| compound | space group | functional | birefringence magnitude | optical index n | expt. |
|---|---|---|---|---|---|
| LiErSe2 | R-3m, No. 166 | r²SCAN, of the electrons alone, at long wavelengths | 0.227 | 2.455 | - |
| InSb3S6 | C2/m, No. 12 | r²SCAN, of the electrons alone, at long wavelengths | 0.827 | 3.541 | - |
| Mg4BeSi10O25 | Ccc2, No. 37 | r²SCAN, of the electrons alone, at long wavelengths | 0.016 | 1.505 | - |
| Be2Ti3O8 | C2/m, No. 12 | r²SCANh, of the electrons alone, at long wavelengths | 0.431 | 2.224 | - |
| FeInF5 | C2/c, No. 15 | HSE06, on the structure from r²SCAN+U, of the electrons alone, at long wavelengths | 0.007 | 1.506 | - |
| Na3Li(CN2)2 | R-3, No. 148 | r²SCAN, of the electrons alone, at long wavelengths | 0.017 | 1.601 | - |
| Cs3Hf3Ge3TaO16 | R3m, No. 160 | r²SCANh, of the electrons alone, at long wavelengths | 0.005 | 1.595 | - |
| HoSnF7 | P2_1, No. 4 | r²SCAN0, of the electrons alone, at long wavelengths | 0.009 | 1.431 | - |
| Ba2InPaS6 | P2_1/c, No. 14 | r²SCAN, of the electrons alone, at long wavelengths | 0.019 | 2.526 | - |
| NdTiNbO6 | P2_1/c, No. 14 | r²SCANh, of the electrons alone, at long wavelengths | 0.117 | 2.161 | - |
| Cs2Rb3KTa2O8 | P1, No. 1 | PBE0, of the electrons alone, at long wavelengths | 0.009 | 1.596 | - |
| Sc2Si4O11 | C2/c, No. 15 | r²SCAN, of the electrons alone, at long wavelengths | 0.059 | 1.753 | - |
| Li4LuSc3C2O4 | R3m, No. 160 | r²SCAN, of the electrons alone, at long wavelengths | 1.186 | 3.038 | - |
| CaLa2Se4 | I-42d | HSEsol, of the electrons alone, at long wavelengths | 0.015 | 2.758 | - |
| TiGeWO6 | Cc, No. 9 | r²SCANh, of the electrons alone, at long wavelengths | 0.212 | 2.431 | - |
| w-BN | - | r²SCAN, of the electrons alone, at long wavelengths | 0.037 | 2.112 | BN (hexagonal layered (hBN), P63/mmc): size of the birefringence 0.9 (single crystal, at 250 nm, optically negative, imaging spectroscopic ellipsometry); BN (phase not stated): refractive index 2.117 (at 589 nm, cation coordination 4, mean if anisotropic) |
| VO2F | Cc | r²SCAN, of the electrons alone, at long wavelengths | 0.488 | 2.035 | - |
| LiZnAlP2 | I2_12_12_1, No. 24 | r²SCANh, of the electrons alone, at long wavelengths | 0.024 | 2.797 | - |
| Mg3NiO4 | Pm-3m, No. 221 | HSE06, on the structure from r²SCAN+U, of the electrons alone, at long wavelengths | 0.000 | 1.882 | - |
| CaHgTi2O6 | Cmcm, No. 63 | r²SCANh, of the electrons alone, at long wavelengths | 0.105 | 2.454 | - |
| Na14Cu7Ti5Sn2O28 | C2/m | HSE06, on the structure from r²SCAN+U, of the electrons alone, at long wavelengths | 0.408 | 1.972 | - |
| zinc-blende GeSi | F-43m, No. 216 | HSE06+D3, of the electrons alone, at long wavelengths | 0.000 | 3.475 | - |
| Li2Ti3Pd2AuIn3 | Imm2 | HSEsol, of the electrons alone, at long wavelengths | 0.074 | 4.709 | - |
| ZrTi3O8 | P2/c | HSE06, of the electrons alone, at long wavelengths | 0.186 | 2.341 | - |